{"compound": "tetragonal Li2MgPt2Al3", "space_group": "P-4m2, #115", "method": "r2SCAN, for the best-conducting or the mean polarisation", "energy of the lowest plasmon for the best-conducting or the mean polarisation [eV]": 2.61}
{"compound": "monoclinic BaHf2S4", "space_group": "P2/m, #10", "method": "r2SCAN+rVV10", "formation energy [eV per atom]": -1.94}
{"compound": "BiAsO4", "space_group": "I41/a", "method": "r²SCAN", "calculated least direct gap [eV]": 3.71}
{"compound": "trigonal Rb3BrF2", "space_group": "P-3m1, #164", "method": "r²SCAN", "density [g/cm³]": 3.76, "energy above competing phases [meV/atom]": 49, "cohesive energy [eV/atom]": 3.42}
{"compound": "trigonal ScTiMo2C4", "space_group": "P-3m1, #164", "system": "at: M", "method": "r2SCAN, harmonic", "lowest optical phonon at Γ (negative if imaginary) by r2SCAN [cm⁻¹]": 120, "highest phonon at Γ without the LO shift by r2SCAN [cm⁻¹]": 721, "lowest phonon among the waves that double the cell (negative if imaginary) by r2SCAN [cm⁻¹]": 57, "most imaginary phonon (negative, or 0 if there is none) by r2SCAN [cm⁻¹]": 0, "top of the phonon spectrum by r2SCAN [cm⁻¹]": 721, "mean phonon frequency by r2SCAN [cm⁻¹]": 414}
{"compound": "orthorhombic potassium dihydrogen phosphate", "space_group": "Fdd2, #43", "measured": "KH2PO4 (I-42d): band gap = 7.0 eV (298 K)", "method": "HSE", "calculated band gap [eV]": 7.43}
{"compound": "orthorhombic CsBeH3", "space_group": "Pnma, #62", "method": "r2SCAN+rVV10", "volume [Å³ per atom]": 16.6}
{"compound": "Rb2TeSe2", "space_group": "Imm2", "method": "r2SCAN+rVV10", "volume [Å³ per atom]": 33.1}
{"compound": "cubic NbRu3C", "space_group": "Pm-3m, #221", "method": "r²SCAN", "depth of absorption at 30.4 nm by TDDFT [nm]": 9.6, "depth of absorption at 58.4 nm by TDDFT [nm]": 5.0, "reflectance at 30.4 nm by TDDFT [%]": 3.37, "reflectance at 58.4 nm by TDDFT [%]": 32.9}
{"compound": "orthorhombic PbLuCuSe2S", "space_group": "Cmcm, #63", "method": "r²SCAN", "electronic permittivity": 10.26, "lowest optical vibration at Γ [cm⁻¹]": 5, "highest vibration at Γ, with the longitudinal shift [cm⁻¹]": 289}
{"compound": "orthorhombic NaCuTe", "space_group": "Pnma, #62", "measured": "NaCuTe (P4/nmm): volume = 22.73 Å³/atom (diffraction)", "method": "HSE", "volume [Å³ per atom]": 22.3}
{"compound": "tetragonal BaCaTi2O6", "space_group": "I4mm, #107", "method": "r²SCAN", "calculated least direct gap [eV]": 2.47}
{"compound": "hexagonal CsNaO2", "space_group": "P6_3/mmc, #194", "method": "r²SCAN", "formation energy [eV per atom]": -1.11}
{"compound": "monoclinic LiGaAs2O7", "space_group": "C2, #5", "method": "HSE", "formation energy [eV per atom]": -1.59}
{"compound": "hexagonal Hf2InB2", "space_group": "P-6m2, #187", "method": "r²SCAN", "share of sunlight that a flat surface absorbs [%]": 49, "plasmonic quality −ε1/ε2 at 633 nm": 0.00, "reflectance at 633 nm [%]": 46, "contrast of the reflectance between polarisations at 633 nm [points]": 1, "ratio of the second-greatest to the greatest of the three principal plasma energies": 1}
{"compound": "orthorhombic RaAu", "space_group": "Cmcm, #63", "method": "GGA-PBEsol", "magnetic moment [μB per atom]": 0.00}
{"compound": "cubic antiperovskite Sr3AsN", "method": "r2SCAN+rVV10", "formation energy [eV per atom]": -1.11}
{"compound": "tetragonal CuGaSnS4", "space_group": "I-4, #82", "system": "temperature: 300", "method": "r²SCAN", "lattice thermal conductivity in its best direction at 300 K by the Boltzmann equation in r2SCAN [W/(m K)]": 11.07, "mean lattice thermal conductivity with one isotope of each element at 300 K by the Boltzmann equation in r2SCAN [W/(m K)]": 9.15, "share of the heat-carrying phonons' scattering that is by four-phonon collisions at 300 K by the Boltzmann equation in r2SCAN [%]": 14, "free path beyond which half of the heat is carried at 300 K by the Boltzmann equation in r2SCAN [nm]": 131.9}
{"compound": "tetragonal BaHfN2", "space_group": "P4/nmm, #129", "method": "r2SCAN+rVV10", "cooling rate of a hot electron by polar phonons [eV/ps]": 9.233, "time between a hot electron's emissions of polar phonons [fs]": 6.3, "mass of a hot electron [mₑ]": 0.391, "difference 1/ε∞ − 1/ε0 behind the cooling": 0.1144}
{"compound": "NaLiSO4", "space_group": "I-4", "method": "HSE", "calculated band gap [eV]": 7.57}
{"compound": "tetragonal tungsten oxytetrachloride", "space_group": "P4, #75", "measured": "WOCl4 (I4): volume = 23.94 Å³/atom (diffraction)", "method": "r2SCAN+D4", "volume [Å³ per atom]": 27.9}
{"compound": "Sr3TiNb2O10", "space_group": "P21/m", "method": "a learned potential, harmonic, on a structure that the potential relaxed and DFT didn't", "lowest optical phonon at Γ (negative if imaginary) by a learned potential [cm⁻¹]": -130, "highest phonon at Γ without the LO shift by a learned potential [cm⁻¹]": 864, "lowest phonon among the waves that double the cell (negative if imaginary) by a learned potential [cm⁻¹]": -130, "most imaginary phonon (negative, or 0 if there is none) by a learned potential [cm⁻¹]": -130, "top of the phonon spectrum by a learned potential [cm⁻¹]": 905}
{"compound": "orthorhombic Ca3Au2Zn4Ga5", "space_group": "Immm, #71", "method": "r²SCAN", "calculated band gap [eV]": 0.00}
{"compound": "cubic Ac4Ir3", "space_group": "I-43d, #220", "method": "r²SCAN", "volume [Å³ per atom]": 28.7}